| formula | symmetry | case | functional | remark | result | experiment |
|---|---|---|---|---|---|---|
| ThSi | P63/mmc | started as NiAs type | GGA-PBEsol | - | bulk modulus 78 GPa | - |
| hexagonal In2 O5 Zn2 | P6₃/mmc, hexagonal | biaxially strained by +3% in the (0001) plane | GGA-PBEsol | - | strain normal to the (0001) plane -2.594 % | - |
| cubic SrTiO3 | Pm-3m | -0.8% biaxial strain in the (001) plane | GGA-PBEsol | - | theoretical smallest direct gap 2.197 eV | unstrained SrTiO3 (cubic perovskite, Pm-3m): smallest direct gap = 3.77 eV (single crystal, 300 K, spectroscopic ellipsometry) |
| VAlO3 | R3c | no spin | r²SCAN | doubtful: it includes the strain energy of another functional's geometry | energy relative to the ferromagnetic start 1179 meV per V atom | - |
| orthorhombic La1 O3 Sc1 | Pmm2, orthorhombic | - | MACE-MPA-0 (machine-learned potential) | without LO-TO splitting | top optical phonon 544 cm-1 | - |
| orthorhombic Nb1 P2 Ta1 | Imm2, orthorhombic | - | MACE-MPA-0 (machine-learned potential) | without LO-TO splitting | top optical phonon 309 cm-1 | - |
| monoclinic Cd1 Te2 Zn1 | Cm, monoclinic | biaxially strained by +1.5% in the (001) plane | r²SCAN | - | hole mass (harmonic mean over directions) 0.269 m_e; energy relative to the unstrained cell 2.640 meV/atom; mean in-plane stress, positive in tension 0.941 GPa | - |
| h-BN | P63/mmc | +3% biaxial strain in the (0001) plane | GFN1-xTB (tight binding) | - | mean electron mass 0.72 m_e | - |
| Al2B3N3P2 | Cm | at 5 GPa | r²SCAN | - | longest distance from Al to its first shell of neighbours 1.888 Å; change in volume -2.443 % | - |
| hexagonal N2 W1 Zr1 | P6̄m2, hexagonal | - | PW91 | - | density of states within about 0.2 eV of the Fermi level 0.155 states/eV per atom; mean Fermi velocity 2.952 10⁵ m/s | - |
| Li3VO4 | Pnma | - | GGA-PBEsol | - | volume 10.8 Å³/atom | Li3VO4 (Pmn21): volume = 10.65 Å³/atom (diffraction) |
| orthorhombic Ge1 Pb4 Sn5 | Imm2, orthorhombic | - | PBE+D3 | - | density of states within about 0.2 eV of the Fermi level 0.148 states/eV per atom | - |
| monoclinic Hf1 Pt1 S4 | P2/m, monoclinic | - | GW (G0W0 from PBE) | - | theoretical band gap 1.41 eV | - |
| rhombohedral C2 Sc1 Ta1 | R3̄m, rhombohedral | - | GGA-PBE | without LO-TO splitting | top optical phonon 705 cm-1 | - |
| Y6AlN7 | C2/m | - | DFT-LDA | doubtful: the gap is so narrow that the bands may be inverted | mean electron mass 0.20 m_e | - |
| monoclinic N5 Nb2 Ti2 Zr1 | Cm, monoclinic | - | GGA-PBE | - | density 6.919 g/cm³; mean distance to the nearest neighbour 2.133 Å; lattice constant a 9.779 Å; lattice constant b 4.401 Å; lattice constant c 6.946 Å; β of the conventional cell 134.7 ° | - |
| SrSnSe2Te | - | sheet | HSE | - | theoretical band gap 0.00 eV | - |
| cubic perovskite KZnF₃ | Pm3̄m, cubic | -1.6% strain applied along the [001] axis | GGA-PBE | - | density 3.838 g/cm³; mean distance to the nearest neighbour 2.222 Å; shortest distance from F to its first shell of neighbours 2.031 Å; longest distance from F to its first shell of neighbours 2.074 Å; mean transverse strain 0.481 % | unstrained KZnF3 (cubic perovskite, Pm-3m): density = 4.024 g/cm³ (295 K, X-ray density) |
| rhombohedral Cd1 S1 Se1 Zn1 | R3m, rhombohedral | - | Stillinger-Weber (force field) | - | shear modulus (Hill average) 37.58 GPa; Young's modulus (Hill average) 95.14 GPa; elastic constant C11 119.7 GPa; elastic constant C12 41.05 GPa; elastic constant C13 39.79 GPa; elastic constant C33 128.6 GPa | - |
| tetragonal La1 Na1 O6 Ta2 | P4/mmm, tetragonal | biaxially strained by +2% in the (110) plane | r²SCAN | - | density of states within about 0.2 eV of the Fermi level 0.286 states/eV per atom | - |
| SnMgO2 | - | sheet, +1.5% uniaxial strain along a shortest lattice vector | r²SCAN | - | energy relative to the unstrained cell 0.945 meV/atom; uniaxial stress, positive in tension 0.545 N/m | - |
| monoclinic Hf1 O8 Ti3 | C2/m, monoclinic | biaxially strained by +2.4% in the (001) plane | PET-OMat-S (machine-learned potential) | - | energy relative to the unstrained cell 12.30 meV/atom; mean in-plane stress, positive in tension 7.395 GPa | - |
| monoclinic Al1 Ga1 In4 N10 Sc4 | Pm, monoclinic | - | PET-MAD-S 1.6 (machine-learned potential) | - | energy of formation -0.98 eV/atom | - |
| rhombohedral N8 Sn1 Ti5 | R3̄m, rhombohedral | using the SnGe₅N₈ cell parameters | GGA-PBE | - | theoretical smallest direct gap 0.860 eV | - |